Calculated properties

perovskite CdTiO3 [Pnma, no. 62], +1.6% uniaxial strain along [001] / mBJ / calculated band gap Eg 3.10 eV; vs experiment: unstrained CdTiO3 (Pnma): band gap 2.8 eV (powder, diffuse reflectance)
trigonal AgHf2N3 [P-3m1, no. 164] / HSE06 / calculated band gap Eg 2.93 eV
BaCaTaNbO6 [F-43m] / HSE06 / calculated band gap Eg 0.00 eV
rhombohedral HfCoNiSi3 [R3m, no. 160], +0.5% biaxial strain in the (0001) plane / HSE06 / calculated band gap Eg 0.00 eV
cubic AlIrNiGa [F-43m, no. 216] / r2SCAN / calculated band gap Eg 0.00 eV
rhombohedral Pt2Se3 [R-3m, no. 166] / TM / calculated band gap Eg 0.00 eV
rhombohedral SrK6F8 [R-3, no. 148] / HSE06 / calculated band gap Eg 7.49 eV
orthorhombic Ti2NbVSi4 [Pmmm, no. 47], -3% biaxial strain in the (010) plane / TPSS / calculated band gap Eg 0.00 eV
monoclinic Y4AlSiNO8 [P2_1/c, no. 14] / AK13 / calculated band gap Eg 5.52 eV; vs experiment: band gap 4.56 eV (powder, 295 K, diffuse reflectance)
Cr3Pt13 [Amm2] / PBEsol (remark: not the ground state) / calculated band gap Eg 0.00 eV
Ba2LaSbO6 [R-3] / HSE06@PBE / calculated band gap Eg 5.93 eV
monoclinic In2AlGaS4 [C2, no. 5], at 4 GPa / PBEsol / calculated band gap Eg 0.00 eV